At the MACE-MPA-0 (machine-learned potential) level, PdNi3Si2 (P-3m1) shows a mean atomic volume of 12 Å³ per atom.

At the GGA-PBEsol level, SnBaGe3O9 (No. 188) (at 4 GPa) shows an a of 6.825 Å, a c lattice constant of 10.24 Å, a D_calc of 4.965 g/cm3, an average distance from each atom to its closest neighbor of 1.828 Å, a min. Ba–1NN distance of 2.719 Å and a longest Ba bond length in the first coordination shell of 2.719 Å. As measured, SnBaGe3O9 (P-6c2) at ambient pressure has a = 6.894, c = 10.233 Å (diffraction).

According to GGA-PBE, Ta2Cu2O7 (No. 5) has a formation energy per atom of -1.9 eV atom⁻¹.

At the GGA-PBEsol level, L12-ordered Fe3Pt shows a density of electronic states g(E) within roughly 0.2 eV on either side of the Fermi level of 1.096 states/eV per atom, a ⟨v_F⟩ of 3.157 10⁵ m/s, a spin polarization ratio near the Fermi energy of -63.61 % and a largest local magnetic moment (spin contribution) of 2.785 μ_B. When Fe3Pt (Pm-3m) is measured, the ordered moment is 2.7 μB (for Fe).

At the GGA-PBEsol level, ordered Ba0.5Ca0.5RuO3 (No. 123) shows a D_calc of 6.513 g/cm3, an average distance from each atom to its closest neighbor of 2.111 Å, an a of 3.932 Å, a c lattice constant of 7.842 Å and an average Ru-site bond length (6 nearest neighbors) of 1.966 Å.

According to PET-MAD-S 1.6 (machine-learned potential), an isolated sheet of Sn2HfTe3S2Se (biaxial strain ε_∥ = -0.5%) has an E(ε) − E(0) of 0.463 meV/atom and an avg. in-plane σ_2D (tension > 0) of -0.339 N/m.

According to MACE-MPA-0 (machine-learned potential), CdSnO2 (P4mm) (remark: doubtful: it includes the strain energy of another functional's geometry) has a formation energy per atom of -1.1 eV atom⁻¹.

At the rev-vdW-DF2 level, ordered W0.5Mo0.5Se0.5Te1.5 (No. 156) ((0001)-plane biaxial strain: -1.5%) shows an E(ε) − E(0) of 5.973 meV/atom and an avg. in-plane stress (+ = tension) of -2.644 GPa.